First-principles data

hcp Mg was studied in DFT-PBEsol, where its basal-plane resistivity due to electron-phonon scattering at room temperature equals 3.999 uOhm cm, its phonon-limited electrical resistivity ρ$_{c}$ at room temperature equals 3.508 uOhm cm, its dimensionless electron–phonon coupling λ$_{el}$-ph equals 0.242 and its electron mean free path (EMFP) at room temperature equals 26.28 nm. As measured, it has a resistivity of 4.5 μΩ cm (hexagonal, single crystal, in the basal plane, 298 K), a resistivity of 3.78 μΩ cm (single crystal, along c, at normal temperature) and an electron–phonon coupling constant of 0.35 (recommended thermodynamic lambda).
Within DFT-PBEsol, Ti2CGe MAX phase (space group P63/mmc) (-1.5% uniaxial strain along [0001]) is found to have a basal-plane resistivity due to electron-phonon scattering at room temperature of 14.87 uOhm cm, a phonon-limited electrical resistivity ρ$_{c}$ at room temperature of 18.97 uOhm cm, a dimensionless electron–phonon coupling λ$_{el}$-ph of 0.316 and an electron mean free path (EMFP) at room temperature of 8.751 nm. Measurements on unstrained Ti2CGe (211 MAX phase, P63/mmc) find a resistivity of 30 μΩ cm (300 K).
NbVN2 (space group P-6m2) was studied in DFT-r2SCAN, where its basal-plane resistivity due to electron-phonon scattering at room temperature equals 22.50 uOhm cm, its phonon-limited electrical resistivity ρ$_{c}$ at room temperature equals 21.30 uOhm cm, its dimensionless electron–phonon coupling λ$_{el}$-ph equals 0.203 and its electron mean free path (EMFP) at room temperature equals 11.57 nm.
Within DFT-r2SCAN, IrPtNiAl$_{3}$ (space group P4mm) is found to have a basal-plane resistivity due to electron-phonon scattering at room temperature of 12.84 uOhm cm, a phonon-limited electrical resistivity ρ$_{c}$ at room temperature of 13.29 uOhm cm, a dimensionless electron–phonon coupling λ$_{el}$-ph of 0.427 and an electron mean free path (EMFP) at room temperature of 17.32 nm.
rutile RuO$_{2}$ (at 3 GPa) was studied in DFT-PBEsol, where its basal-plane resistivity due to electron-phonon scattering at room temperature equals 37.81 uOhm cm, its phonon-limited electrical resistivity ρ$_{c}$ at room temperature equals 39.52 uOhm cm, its dimensionless electron–phonon coupling λ$_{el}$-ph equals 0.897 and its electron mean free path (EMFP) at room temperature equals 4.405 nm. As measured, RuO2 (P42/mnm) at ambient pressure has a resistivity of 36 μΩ cm (along c, 295 K, AC four-probe). As measured, RuO2 (rutile, P42/mnm) at ambient pressure has a resistivity of 35 μΩ cm (single crystal, 295 K).
TaMo (space group P4/mmm) (3 + 3 superlattice) was studied in DFT-PBEsol, where its basal-plane resistivity due to electron-phonon scattering at room temperature equals 6.161 uOhm cm, its phonon-limited electrical resistivity ρ$_{c}$ at room temperature equals 9.862 uOhm cm, its dimensionless electron–phonon coupling λ$_{el}$-ph equals 0.321 and its electron mean free path (EMFP) at room temperature equals 12.60 nm.
TaHfC$_{2}$ (space group P4/mmm) (on the lattice of TaNbC2) was studied in DFT-r2SCAN, where its basal-plane resistivity due to electron-phonon scattering at room temperature equals 14.81 uOhm cm, its phonon-limited electrical resistivity ρ$_{c}$ at room temperature equals 11.61 uOhm cm, its dimensionless electron–phonon coupling λ$_{el}$-ph equals 0.561 and its electron mean free path (EMFP) at room temperature equals 7.609 nm.
Cu2Al3 (space group P-3m1) (+2% biaxial strain in the (0001) plane, other dimensions held) was studied in DFT-PBEsol, where its basal-plane resistivity due to electron-phonon scattering at room temperature equals 9.108 uOhm cm, its phonon-limited electrical resistivity ρ$_{c}$ at room temperature equals 11.41 uOhm cm, its dimensionless electron–phonon coupling λ$_{el}$-ph equals 0.316 and its electron mean free path (EMFP) at room temperature equals 14.29 nm.
δ′-NbN (at 8 GPa) was studied in DFT-PBEsol, where its basal-plane resistivity due to electron-phonon scattering at room temperature equals 14.18 uOhm cm, its phonon-limited electrical resistivity ρ$_{c}$ at room temperature equals 11.68 uOhm cm, its dimensionless electron–phonon coupling λ$_{el}$-ph equals 0.181 and its electron mean free path (EMFP) at room temperature equals 16.72 nm. Experiment gives NbN (phase not stated) at ambient pressure a resistivity of 78 μΩ cm and an electron–phonon coupling constant of 0.95 (femtosecond pump-probe reflectivity).
Within DFT-PBEsol, Ta$_{2}$Si (space group I4/mcm) (at 12 GPa) is found to have a basal-plane resistivity due to electron-phonon scattering at room temperature of 40.65 uOhm cm, a phonon-limited electrical resistivity ρ$_{c}$ at room temperature of 23.44 uOhm cm, a dimensionless electron–phonon coupling λ$_{el}$-ph of 0.336 and an electron mean free path (EMFP) at room temperature of 5.914 nm. Experimentally, Ta2Si (C16, I4/mcm) at ambient pressure has a resistivity of 124 μΩ cm.
epsilon-HfH$_{2}$ (space group I4/mmm) (+1.6% biaxial strain in the (001) plane) was studied in DFT-r2SCAN, where its basal-plane resistivity due to electron-phonon scattering at room temperature equals 11.45 uOhm cm, its phonon-limited electrical resistivity ρ$_{c}$ at room temperature equals 11.91 uOhm cm, its dimensionless electron–phonon coupling λ$_{el}$-ph equals 0.205 and its electron mean free path (EMFP) at room temperature equals 18.27 nm.
Within DFT-PBEsol, Nb3Sb (space group Pm-3n) (-3.6% uniaxial strain along [001], other dimensions held) is found to have a basal-plane resistivity due to electron-phonon scattering at room temperature of 54.87 uOhm cm, a phonon-limited electrical resistivity ρ$_{c}$ at room temperature of 48.08 uOhm cm, a dimensionless electron–phonon coupling λ$_{el}$-ph of 0.323 and an electron mean free path (EMFP) at room temperature of 6.784 nm. When unstrained Nb3Sb (A-15, Pm-3n) is measured, the electron–phonon coupling constant is 0.3 (average over Fermi surface, heat capacity). When unstrained Nb3Sb (Pm-3n) is measured, the resistivity is 72 μΩ cm (single crystal, 300 K, four-probe ac).
Within DFT-r2SCAN, body-centered tetragonal In (at 2 GPa) (remark: doubtful: it relaxed to a cell whose proportions differ from the given one's by over 8%) is found to have a basal-plane resistivity due to electron-phonon scattering at room temperature of 8.140 uOhm cm, a phonon-limited electrical resistivity ρ$_{c}$ at room temperature of 7.505 uOhm cm, a dimensionless electron–phonon coupling λ$_{el}$-ph of 0.980 and an electron mean free path (EMFP) at room temperature of 9.410 nm. In the lab, In (I4/mmm) at ambient pressure shows a resistivity of 8.33 μΩ cm (in the basal plane, 298 K) and an electron–phonon coupling constant of 0.69 (by McMillan's formula, inverted McMillan formula from Tc and the Debye temperature). In the lab, In (tetragonal, I4/mmm) at ambient pressure shows a resistivity of 8 μΩ cm (single crystal, along c, 298 K).
Within DFT-PBEsol, HfB$_{2}$ (space group P6/mmm) (on the lattice of AlB2) is found to have a basal-plane resistivity due to electron-phonon scattering at room temperature of 2.671 uOhm cm, a phonon-limited electrical resistivity ρ$_{c}$ at room temperature of 3.369 uOhm cm, a dimensionless electron–phonon coupling λ$_{el}$-ph of 0.098 and an electron mean free path (EMFP) at room temperature of 76.04 nm. In the lab, unstrained HfB2 (P6/mmm) shows a resistivity of 10 μΩ cm.
Within DFT-r2SCAN, rock-salt LaS (space group Fm-3m) (+1% biaxial strain in the (001) plane) is found to have a basal-plane resistivity due to electron-phonon scattering at room temperature of 19.35 uOhm cm, a phonon-limited electrical resistivity ρ$_{c}$ at room temperature of 17.68 uOhm cm, a dimensionless electron–phonon coupling λ$_{el}$-ph of 0.442 and an electron mean free path (EMFP) at room temperature of 6.410 nm. Experiment gives unstrained LaS (NaCl type, Fm-3m) a resistivity of 30 μΩ cm. Experiment gives unstrained LaS (cubic, Fm-3m) a resistivity of 25 μΩ cm.
Within DFT-r2SCAN, B1 ZrN (-0.75% biaxial strain in the (001) plane) is found to have a basal-plane resistivity due to electron-phonon scattering at room temperature of 13.31 uOhm cm, a phonon-limited electrical resistivity ρ$_{c}$ at room temperature of 14.96 uOhm cm, a dimensionless electron–phonon coupling λ$_{el}$-ph of 0.828 and an electron mean free path (EMFP) at room temperature of 4.972 nm. As measured, unstrained ZrN (Fm-3m) has an electron–phonon coupling constant of 0.627 (by McMillan's formula from the critical temperature). As measured, unstrained ZrN (NaCl type, Fm-3m) has a resistivity of 13.6 μΩ cm (298 K). As measured, unstrained ZrN (rock-salt, Fm-3m) has a resistivity of 13.6 μΩ cm (bulk, approximate).
hcp Hf (-2% biaxial strain in the (0001) plane) was studied in DFT-PBEsol, where its basal-plane resistivity due to electron-phonon scattering at room temperature equals 33.94 uOhm cm, its phonon-limited electrical resistivity ρ$_{c}$ at room temperature equals 28.26 uOhm cm, its dimensionless electron–phonon coupling λ$_{el}$-ph equals 0.418 and its electron mean free path (EMFP) at room temperature equals 4.896 nm. In the lab, unstrained Hf (P63/mmc) shows an electron–phonon coupling constant of 0.34 (by McMillan's formula, from Tc and Debye temperature, mu* = 0.13). In the lab, unstrained Hf (hexagonal, P63/mmc) shows a resistivity of 32 μΩ cm (single crystal, in the basal plane, 273 K) and a resistivity of 32.7 μΩ cm (single crystal, along c, 273 K).
B11 ZrAg was studied in DFT-PBEsol, where its basal-plane resistivity due to electron-phonon scattering at room temperature equals 14.18 uOhm cm, its phonon-limited electrical resistivity ρ$_{c}$ at room temperature equals 15.94 uOhm cm, its dimensionless electron–phonon coupling λ$_{el}$-ph equals 0.270 and its electron mean free path (EMFP) at room temperature equals 9.182 nm.
Within DFT-r2SCAN, NiAs-type PdTe is found to have a basal-plane resistivity due to electron-phonon scattering at room temperature of 31.96 uOhm cm, a phonon-limited electrical resistivity ρ$_{c}$ at room temperature of 20.92 uOhm cm, a dimensionless electron–phonon coupling λ$_{el}$-ph of 0.744 and an electron mean free path (EMFP) at room temperature of 4.831 nm. In experiments on it, the resistivity is 61.7 μΩ cm (NiAs-type hexagonal, single crystal, 300 K, four-probe resistivity) and the electron–phonon coupling constant is 0.7 (polycrystal, by McMillan's formula, McMillan formula from Tc and a Debye temperature of 200 K).
Within DFT-PBEsol, rock-salt HfC (space group Fm-3m) (+1% biaxial strain in the (001) plane) is found to have a basal-plane resistivity due to electron-phonon scattering at room temperature of 14.44 uOhm cm, a phonon-limited electrical resistivity ρ$_{c}$ at room temperature of 13.85 uOhm cm, a dimensionless electron–phonon coupling λ$_{el}$-ph of 0.185 and an electron mean free path (EMFP) at room temperature of 22.44 nm. As measured, unstrained HfC (Fm-3m) has a resistivity of 37 μΩ cm (295 K, handbook value). As measured, unstrained HfC (rock salt, Fm-3m) has a resistivity of 45 μΩ cm.
NbP (space group P-6m2) was studied in DFT-r2SCAN (remark: doubtful), where its basal-plane resistivity due to electron-phonon scattering at room temperature equals 33.34 uOhm cm, its phonon-limited electrical resistivity ρ$_{c}$ at room temperature equals 15.33 uOhm cm, its dimensionless electron–phonon coupling λ$_{el}$-ph equals 0.096 and its electron mean free path (EMFP) at room temperature equals 19.70 nm. In the lab, NbP (I41md) shows a resistivity of 73 μΩ cm (300 K). In the lab, NbP (non-centrosymmetric tetragonal, I41md) shows a resistivity of 33 μΩ cm (single crystal, 300 K, electrical transport).
AlB2-type ZrB2 (space group P6/mmm) was studied in DFT-r2SCAN, where its basal-plane resistivity due to electron-phonon scattering at room temperature equals 4.867 uOhm cm, its phonon-limited electrical resistivity ρ$_{c}$ at room temperature equals 5.939 uOhm cm, its dimensionless electron–phonon coupling λ$_{el}$-ph equals 0.127 and its electron mean free path (EMFP) at room temperature equals 47.20 nm. In the lab, it shows a resistivity of 9.2 μΩ cm (hexagonal) and a resistivity of 10 μΩ cm (AlB2-type hexagonal, ceramic, 300 K, four-probe ac resistivity).
hexagonal close-packed Zn (at 20 GPa) was studied in DFT-r2SCAN, where its basal-plane resistivity due to electron-phonon scattering at room temperature equals 4.710 uOhm cm, its phonon-limited electrical resistivity ρ$_{c}$ at room temperature equals 3.921 uOhm cm, its dimensionless electron–phonon coupling λ$_{el}$-ph equals 0.219 and its electron mean free path (EMFP) at room temperature equals 31.28 nm. As measured, Zn (P63/mmc) at ambient pressure has a resistivity of 6 μΩ cm (along c, heading says room temperature, text says near 0 C). As measured, Zn (hcp, P63/mmc) at ambient pressure has a resistivity of 5.83 μΩ cm (in the basal plane, 298 K) and an electron–phonon coupling constant of 0.38.
Within DFT-PBEsol, Zr2CN (space group R3m) is found to have a basal-plane resistivity due to electron-phonon scattering at room temperature of 22.44 uOhm cm, a phonon-limited electrical resistivity ρ$_{c}$ at room temperature of 19.74 uOhm cm, a dimensionless electron–phonon coupling λ$_{el}$-ph of 0.337 and an electron mean free path (EMFP) at room temperature of 7.879 nm.
Within DFT-r2SCAN, Ta (space group Im-3m) (+1.5% biaxial strain in the (001) plane, other dimensions held) is found to have a basal-plane resistivity due to electron-phonon scattering at room temperature of 16.63 uOhm cm, a phonon-limited electrical resistivity ρ$_{c}$ at room temperature of 16.16 uOhm cm, a dimensionless electron–phonon coupling λ$_{el}$-ph of 1.088 and an electron mean free path (EMFP) at room temperature of 3.034 nm. Experimentally, unstrained Ta (Im-3m) has a resistivity of 13 μΩ cm (293 K) and an electron–phonon coupling constant of 0.65. Experimentally, unstrained Ta (body-centered cubic, Im-3m) has a resistivity of 13.5 μΩ cm (293 K).
Within DFT-r2SCAN, B11 TiAg (space group P4/nmm) is found to have a basal-plane resistivity due to electron-phonon scattering at room temperature of 8.201 uOhm cm and an electron mean free path (EMFP) at room temperature of 20.94 nm.
alpha-Zr (space group P63/mmc) was studied in DFT-PBEsol, where its basal-plane resistivity due to electron-phonon scattering at room temperature equals 53.95 uOhm cm, its phonon-limited electrical resistivity ρ$_{c}$ at room temperature equals 43.94 uOhm cm, its dimensionless electron–phonon coupling λ$_{el}$-ph equals 0.732 and its electron mean free path (EMFP) at room temperature equals 3.067 nm. As measured, Zr (P63/mmc) has a resistivity of 41 μΩ cm (α, hcp, 298 K), a resistivity of 40 μΩ cm (hexagonal, 273 K) and an electron–phonon coupling constant of 0.41 (hcp).
Ti$_{2}$AlC MAX phase (at 15 GPa) was studied in DFT-PBEsol, where its basal-plane resistivity due to electron-phonon scattering at room temperature equals 7.006 uOhm cm, its phonon-limited electrical resistivity ρ$_{c}$ at room temperature equals 25.36 uOhm cm, its dimensionless electron–phonon coupling λ$_{el}$-ph equals 0.146 and its electron mean free path (EMFP) at room temperature equals 17.61 nm. In experiments on Ti2AlC (P63/mmc) at ambient pressure, the resistivity is 22.6 μΩ cm (298 K, electrical conductivity) and the resistivity is 22.7 μΩ cm (ceramic).
Within DFT-PBEsol, γ-VH2 (space group Fm-3m) (-1.5% biaxial strain in the (001) plane, other dimensions held) is found to have a basal-plane resistivity due to electron-phonon scattering at room temperature of 11.44 uOhm cm, a phonon-limited electrical resistivity ρ$_{c}$ at room temperature of 10.49 uOhm cm, a dimensionless electron–phonon coupling λ$_{el}$-ph of 0.304 and an electron mean free path (EMFP) at room temperature of 6.369 nm.
Within DFT-PBEsol, Nb$_{2}$CSn MAX phase is found to have a basal-plane resistivity due to electron-phonon scattering at room temperature of 12.18 uOhm cm, a phonon-limited electrical resistivity ρ$_{c}$ at room temperature of 25.60 uOhm cm, a dimensionless electron–phonon coupling λ$_{el}$-ph of 0.404 and an electron mean free path (EMFP) at room temperature of 7.807 nm. Measurements on Nb2CSn (P63/mmc) find a resistivity of 58 μΩ cm (300 K).
Within DFT-PBEsol, gamma-MoC is found to have a basal-plane resistivity due to electron-phonon scattering at room temperature of 7.244 uOhm cm, a phonon-limited electrical resistivity ρ$_{c}$ at room temperature of 8.644 uOhm cm, a dimensionless electron–phonon coupling λ$_{el}$-ph of 0.173 and an electron mean free path (EMFP) at room temperature of 23.31 nm. As measured, MoC (hexagonal) has a resistivity of 50 μΩ cm. As measured, MoC (phase not stated) has an electron–phonon coupling constant of 0.67.
Ta$_{3}$Mo (space group P4/mmm) was studied in DFT-r2SCAN, where its basal-plane resistivity due to electron-phonon scattering at room temperature equals 13.44 uOhm cm, its phonon-limited electrical resistivity ρ$_{c}$ at room temperature equals 12.38 uOhm cm, its dimensionless electron–phonon coupling λ$_{el}$-ph equals 0.820 and its electron mean free path (EMFP) at room temperature equals 4.691 nm.